- NiRhAl2 in R3m: DFT (LDA) mean atomic volume 13.2 Å³/atom
- AgCd2AlS4 in I-42m: DFT-PBEsol mean atomic volume 22.6 Å³/atom
- tellurium dioxide (TeO2) in P42/mbc: rVV10 mean atomic volume 16.6 Å³/atom [experiment: TeO2 (P41212): volume 14.70 Å³/atom (diffraction)]
- tungsten dioxide (WO2) in Fm-3m, +0.5% biaxial strain in the (001) plane: DFT (r2SCAN) mean atomic volume 9.8 Å³/atom [experiment: unstrained WO2 (P21/c): volume 11.09 Å³/atom (diffraction)]